La2Ti2O7 (Cmc21), -0.75% biaxial strain in the (001) plane
functional: PBE
V/N: 12.9 Å3/atom
expt.: unstrained La2Ti2O7 (P21): volume = 12.65 Å³/atom (diffraction)

AgAuPb3 (C2), -4.5% uniaxial strain along [001]
functional: r2SCAN
V/N: 26.5 Å3/atom

Nb2O5 (P2/m)
functional: PBEsol
V/N: 13.7 Å3/atom
expt.: Nb2O5 (C2/c): volume = 11.91 Å³/atom (diffraction)

Cl2F4Na2W (P4/mmm)
functional: PBEsol
remark: doubtful: it relaxed to a cell whose proportions differ from the given one's by over 8%
V/N: 18.7 Å3/atom

CoLa2O6Ti (Fm-3m)
functional: PBEsol
V/N: 11.4 Å3/atom

CoFe3NiPt (P3m1), -0.75% biaxial strain in the (0001) plane
functional: PET-OMat-S (machine-learned potential)
V/N: 12.1 Å3/atom

Al2PSb (P-4m2), Pm order with 67% unlike pairs
functional: PBEsol
V/N: 24.6 Å3/atom

CuScSe4Zn2 (I-42m), -2% biaxial strain in the (001) plane
functional: optB86b-vdW
V/N: 23.4 Å3/atom

AlLaO6ScTi (R3)
functional: SevenNet-l3i5 (machine-learned potential)
V/N: 11.7 Å3/atom

Au2PdPt (P2/m), +0.5% uniaxial strain along [001]
functional: EAM (force field)
V/N: 15.8 Å3/atom

B3GaN3P (Pmm2), at 2 GPa
functional: rev-vdW-DF2
V/N: 11.1 Å3/atom

Ba2TiSnO6 (P4/mmm), +0.5% biaxial strain in the (001) plane
functional: PET-OMat-S (machine-learned potential)
V/N: 14.0 Å3/atom

AgAlNbRu (F-43m)
functional: PET-OMAD-S (machine-learned potential)
V/N: 15.5 Å3/atom

MoO6W (Cmm2), -3% uniaxial strain along [001]
functional: r2SCAN
V/N: 14.0 Å3/atom

CaF2-type NiSi2, -1% uniaxial strain along [001]
functional: revPBE
V/N: 13.7 Å3/atom
expt.: unstrained NiSi2 (Fm-3m): volume = 13.17 Å³/atom (diffraction)

C2GeSi (R3m), +1% biaxial strain in the (11-20) plane
functional: PET-OMAD-S (machine-learned potential)
V/N: 11.3 Å3/atom

SbGaN2 (P-4m2)
functional: LDA
V/N: 14.2 Å3/atom

W4GaSe8 (F-43m)
functional: PBEsol
V/N: 19.9 Å3/atom

Al2CoCu (P4/mmm)
functional: MACE-MPA-0 (machine-learned potential)
V/N: 12.3 Å3/atom

Cd2Co3Cu3N2 (P-4m2)
functional: r2SCAN
remark: doubtful
V/N: 11.6 Å3/atom

AlInN3Sc (P2_1)
functional: PET-OMat-S+D3(BJ) (machine-learned potential)
V/N: 13.2 Å3/atom

MgZnO2 (C2/m)
functional: rigid-ion Morse (force field)
V/N: 9.3 Å3/atom

rutile O2Sn (P4_2/mnm), -1% biaxial strain in the (001) plane
functional: MACE-MPA-0 (machine-learned potential)
V/N: 12.4 Å3/atom
expt.: unstrained O2Sn (P42/mnm): volume = 11.91 Å³/atom (diffraction)

KScHf2O6 (P4/mmm)
functional: PET-OMat-S (machine-learned potential)
V/N: 13.4 Å3/atom